Formula	Space group	Case	Theory	Remark	Result	measured
BaCa$_2$Sn$_3$O$_9$	P4/mmm	-	rigid-ion Morse (force field)	-	minimum optical phonon frequency ω$_{min}$ at the Γ point (imaginary modes negative) -45.15 cm^-1	-
Fe$_4$Co$_3$Pd	Im$\bar{3}$m	shear strain of +3.6% between the [001] and [110] directions	LDA	-	D(E) averaged from about 0.2 eV below to about 0.2 eV above E$_F$ 1.105 states/eV per atom; degree of spin polarisation around E$_F$ -72.84 %; largest local spin magnetic moment μ$_{spin}$ 2.698 Bohr magnetons; strain energy 6.347 meV/atom; shearing stress (τ) 5.086 GPa	-
VTaCSi	R3m	+2.4% biaxial strain in the (0001) plane	PBE	-	atomic volume 13.3 Å3/atom	-
TaW$_2$N$_3$	P$\bar{6}$m2	under biaxial strain of -2% in the (0001) plane	PBE	-	atomic volume 10.2 Å3/atom	-
ZnSnO$_3$	C2/m	[010] axis strained uniaxially by +2%	PBEsol	-	strain energy 3.169 meV/atom; σ (uniaxial, tension positive) 4.252 GPa	-
CuTaS$_3$	Pnma	under biaxial strain of -1% in the (001) plane	PBEsol	-	strain energy 1.627 meV/atom; mean biaxial stress (tension positive) -1.275 GPa	-
Janus SnSSe	P3m1	at 3 GPa	PBE+D3(BJ)	doubtful	mean clamped-ion dielectric constant 12.22	-
defect chalcopyrite HgIn$_2$Te$_4$	-	-	PBEsol	-	atomic volume 34.2 Å3/atom	volume 33.81 Å³/atom (diffraction)
Ti$_2$NbCo$_9$	Cmmm	[100] axis strained uniaxially by +3.6%	r2SCAN	-	theoretical energy gap 0.00 eV	-
3C-SiC	-	-	r2SCAN	doubtful: it includes the strain energy of another functional's geometry	formation energy -0.36 eV per atom	formation enthalpy -65.3 kJ/mol (cubic, beta, 298.15 K)
Ga2NAs	R3m	-	PBEsol	-	atomic volume 17.0 Å3/atom	-
ordered Hg$_{0.25}$Cd$_{0.75}$S$_{0.75}$Se$_{0.25}$	P3m1	-	PBEsol	-	formation energy -0.49 eV per atom	-
CuPt-ordered InGaAs2	R3m	+4.5% biaxial strain in the (0001) plane, other dimensions held	r2SCAN+D3(BJ)	-	strain energy 45.13 meV/atom; mean biaxial stress (tension positive) 5.771 GPa	-
SnSi7	Amm2	+1% biaxial strain in the (001) plane	CHGNet 0.3.0 (machine-learned potential)	without LO-TO splitting	maximum zone-center phonon frequency (no LO-TO splitting) 363 cm^-1	-
Al$_3$As$_2$Sb	I$\bar{4}$m2	-	PBE+D3(BJ)	-	electron band mass 0.14 m0	-
Li$_7$Mg	P$\bar{6}$m2	-	LDA	-	D(E) averaged from about 0.2 eV below to about 0.2 eV above E$_F$ 0.486 states/eV per atom	-
RbKMnF$_4$	I4mm	under biaxial strain of -1.5% in the (100) plane	PBE	-	atomic volume 17.7 Å3/atom	-
ordered Ga$_{0.5}$Al$_{0.5}$N	P3m1	ordered P3m1 structure with 50% unlike-atom pairs	HSE06@PBE	-	theoretical energy gap 3.99 eV	-
proustite Ag$_3$AsS$_3$	-	-	PBEsol	-	atomic volume 20.5 Å3/atom	volume 20.85 Å³/atom (63 K, diffraction)
TiTaN2	P4/mmm	-	PET-OMat-S (machine-learned potential)	-	atomic volume 10.3 Å3/atom	-
ZrCl	F$\bar{4}$3m	-	PET-OMAD-S (machine-learned potential)	doubtful: it includes the strain energy of another functional's geometry	formation energy -0.41 eV per atom	ZrCl (R-3m): formation enthalpy -63 kcal/mol (single crystal, 298.15 K)
Li$_2$CuBi	Fm$\bar{3}$m	pressure: 8 GPa	LDA	-	theoretical energy gap 0.00 eV	-
ordered Ga$_{0.75}$Al$_{0.25}$Sb	P3m1	shear strain of +0.75% between the [1$\bar{1}$00] and [11$\bar{2}$0] directions	r2SCAN	-	strain energy 0.175 meV/atom; shearing stress (τ) 0.260 GPa	-
CrTiN$_2$	P4/mmm	-	PBE	-	D(E) averaged from about 0.2 eV below to about 0.2 eV above E$_F$ 0.345 states/eV per atom; Fermi-surface average of v$_F$ 5.383 10⁵ m/s; degree of spin polarisation around E$_F$ -13.71 %; arithmetic mean of the Voigt and Reuss shear moduli 166.3 GPa; Young's modulus (Voigt–Reuss–Hill average) 411.6 GPa; elastic modulus C$_{11}$ 499.8 GPa	-
Hf2SnSiO8	I-4m2	-	SevenNet-l3i5+D3(BJ) (machine-learned potential)	-	incompressibility 202 GPa	-
PbZn$_3$S$_4$	R3m	-	PBE	-	hole effective mass (harmonic mean over directions) 0.997 m0	-
PtBi	Pm$\bar{3}$m	-	PBEsol	-	D(E) averaged from about 0.2 eV below to about 0.2 eV above E$_F$ 0.418 states/eV per atom; relative total energy (P63/mmc phase taken as zero) 235.0 meV/atom	-
galena (PbS)	Fm$\bar{3}$m	-	MS2	-	incompressibility 59 GPa	bulk modulus 58.6 GPa (galena, 298 K, adiabatic, from single-crystal constants)
hexagonal FeGe	-	spins antiparallel between neighbouring (0001) planes	PBEsol	-	D(E) averaged from about 0.4 eV below to about 0.4 eV above E$_F$ 0.772 states/eV per atom; largest local spin magnetic moment μ$_{spin}$ 1.385 Bohr magnetons; energy difference E − E(FM start) -9.63 meV per Fe atom	FeGe (P6/mmm): ordered moment 1.6 μB (single crystal, for Fe, 4.2 K, single-crystal neutron diffraction)
AgAl	P-6m2	+2.4% uniaxial strain along [0001]	SCAN	doubtful	D(E) averaged from about 0.2 eV below to about 0.2 eV above E$_F$ 0.252 states/eV per atom	-
AlSb	Cmcm	[010] axis strained uniaxially by -3%	r2SCAN+D3(BJ)+SOC	-	D(E) averaged from about 0.2 eV below to about 0.2 eV above E$_F$ 0.354 states/eV per atom; strain energy 1.518 meV/atom; σ (uniaxial, tension positive) -0.870 GPa	-
ZrTaSi$_2$	P2$_1$/m	-	PBEsol	-	mean Ta-site bond distance (CN = 7) 2.679 angstrom	-